DFT results

tetragonal MgAg$_{2}$GePo$_{4}$ (space group No. 82)
functional: r2SCAN meta-GGA
density ρ: 6.77 g cm⁻³
energy relative to competing phases: 77 meV/atom
energy of cohesion: 2.63 eV per atom
total density of states (TDOS) at E$_{F}$: 0.00 per eV per atom

hexagonal lithium fluoride (space group No. 194)
functional: diffusion Monte Carlo on cohesion (with LDA's fixed nodes)
DMC cohesive energy: 4.44 eV per atom
observed: LiF (Fm-3m): cohesive energy 4.45 eV per atom (from formation heats)

trigonal LiFeAlH$_{6}$ (space group No. 149)
functional: r2SCAN meta-GGA
ΔH$_{f}$: -0.19 eV per atom

tetragonal BaWF$_{8}$ (space group No. 111)
functional: r2SCAN meta-GGA
ΔH$_{f}$: -3.29 eV per atom

trigonal ordered FeSn$_{0.5}$Ge$_{0.5}$ (space group No. 164)
functional: r2SCAN meta-GGA
ΔH$_{f}$: 0.04 eV per atom

hexagonal Sc$_{11}$TiCo$_{7}$B$_{16}$ (space group No. 191)
functional: r2SCAN meta-GGA
V/N: 11.4 Å³ per atom

hexagonal Mg$_{2}$PtAs (space group No. 194)
functional: r2SCAN meta-GGA
total magnetic moment per atom: 0.00 μB/atom

trigonal B$_{3}$P$_{3}$N$_{8}$ (space group No. 159)
functional: HSE06 hybrid DFT
calculated smallest direct gap: 3.21 eV
density ρ: 3.41 g cm⁻³
energy relative to competing phases: 137 meV/atom

orthorhombic vanadium ditelluride (space group No. 58)
functional: r2SCAN+rVV10
V/N: 26.3 Å³ per atom
observed: VTe2 (C2/m): volume 24.47 Å³/atom (diffraction)

ferberite (iron tungstate) (space group No. 13)
functional: r2SCAN+U
total magnetic moment per atom: 0.00 μB/atom

orthorhombic BaSr$_{3}$Pt$_{5}$ (space group No. 38)
functional: r2SCAN meta-GGA
V/N: 25.6 Å³ per atom

orthorhombic GdNbSiN$_{4}$ (space group No. 33)
functional: r2SCAN+rVV10
remark: the magnetic order is undecided
maximum local moment m$_{max}$: 6.86 μ_B
saturation magnetization: 0.00 T
lowest energy among non-FM spin configurations, referenced to FM: -1 meV per magnetic atom

tetragonal YZr$_{2}$Se (space group No. 129), no spin
functional: r2SCAN meta-GGA
density ρ: 6.02 g cm⁻³
energy of cohesion: 5.40 eV per atom
total density of states (TDOS) at E$_{F}$: 1.064 per eV per atom

hexagonal Ba$_{5}$Bi$_{3}$ (space group No. 193)
functional: r2SCAN+rVV10
V/N: 44.1 Å³ per atom

Hf3W2Tc4Zn (space group R3m)
functional: r2SCAN meta-GGA
remark: the magnetic order is undecided
total magnetic moment per atom: 0.02 μB/atom

CuAsF5 (space group P21)
functional: r2SCAN+rVV10
V/N: 13.5 Å³ per atom

rhombohedral Ho$_{3}$CrO$_{6}$ (space group No. 148)
functional: r2SCAN+U
energy lowering from the most stable collinear to a spiral spin structure: 0.0 meV per magnetic atom
departure from collinearity between the closest mutually rotated neighbouring moments in the spiral: 0.00 deg
spin-spiral twist rate q: 0 ° per nm

monoclinic MgMoF$_{8}$ (space group No. 13)
functional: HSE06+D3
calculated smallest direct gap: 4.33 eV
density ρ: 3.34 g cm⁻³

NiMoN2 (space group Amm2)
functional: r2SCAN meta-GGA
remark: the magnetic order is undecided
total magnetic moment per atom: 0.01 μB/atom

tetragonal Hg$_{2}$AuInTe$_{4}$ (space group No. 121)
functional: r2SCAN+rVV10
density ρ: 7.52 g cm⁻³
energy relative to competing phases: 36 meV/atom
energy of cohesion: 2.45 eV per atom
total density of states (TDOS) at E$_{F}$: 0.00 per eV per atom

AlGe2MoN5 (space group Imm2)
functional: r2SCAN meta-GGA
ΔH$_{f}$: -0.60 eV per atom

monoclinic SrCoO$_{2}$F (space group No. 14)
functional: r2SCAN+U
density ρ: 5.15 g cm⁻³
energy relative to competing phases: 50 meV/atom

NiGa2ZrN4 (space group Cm)
functional: r2SCAN meta-GGA
remark: the magnetic order is undecided
total magnetic moment per atom: 0.13 μB/atom

monoclinic FeMo$_{3}$O$_{6}$ (space group No. 7), start: HSE06
functional: spin-polarised G0W0@HSE06 (with PBEsol+U's spin-orbit coupling added)
E$_{g}$ (HSE06+G0W0+SOC): 1.56 eV
CBM spin splitting (G0W0+SOC, HSE06 starting point): 1.08 eV
offset of the lowest unoccupied d level above the conduction band edge from HSE06-based G₀W₀ including spin-orbit coupling: 0.00 eV